## orthorhombic nickel germanide [Pnma]
PBEsol results
a: 5.297 Å
lattice constant b: 3.460 Å
cell length c: 5.725 Å
density: 8.312 g cm⁻³
mean NN distance: 2.324 Å
shortest Ni nearest-neighbour distance: 2.324 Å
experimental value: a = 5.381, b = 3.428, c = 5.811 Å (diffraction, on the paper's own axes)